Calculated properties

cubic CoNi$_3$Si$_8$ (Pm$\bar{3}$m, No. 221), -1.5% biaxial strain in the (001) plane by GGA-PBEsol => energy relative to the unstrained cell 4.012 meV/atom, mean in-plane stress, positive in tension -3.353 GPa
rhombohedral KAgBrI (R3m, No. 160) by GGA-PBE => lattice constant a 4.596 Å, lattice constant c 22.11 Å, density 4.356 g/cm³, mean distance to the nearest neighbour 3.096 Å, shortest distance from I to its first shell of neighbours 2.997 Å, longest distance from I to its first shell of neighbours 2.997 Å
tetragonal MoAg (P4/mmm, No. 123), +1.2% biaxial strain in the (001) plane by AM05 => volume 15.9 Å³ per atom
orthorhombic VWN$_2$ (Pmm2, No. 25) by TPSS => density of states within about 0.2 eV of the Fermi level 0.465 states/eV per atom
rhombohedral In$_2$Al$_5$As$_5$Sb$_2$ (R3m, No. 160) by GFN1-xTB (tight binding) => lowest optical phonon at the zone centre (negative if imaginary) -51.18 cm⁻¹
rhombohedral Zr$_2$CoAuSn$_2$ (R3m, No. 160) by PW91 (remark: doubtful: it includes the strain energy of another functional's geometry) => formation energy -0.60 eV per atom
zinc-blende ScN (F$\bar{4}$3m, No. 216) by DFT-LDA => volume 13.7 Å³ per atom; vs lab value: ScN (Fm-3m): volume 11.46 Å³/atom (diffraction)
orthorhombic InGa$_2$AlSb$_4$ (Pmm2, No. 25), at 2 GPa by GGA-PBEsol (remark: without LO-TO splitting) => highest zone-center phonon 332 cm⁻¹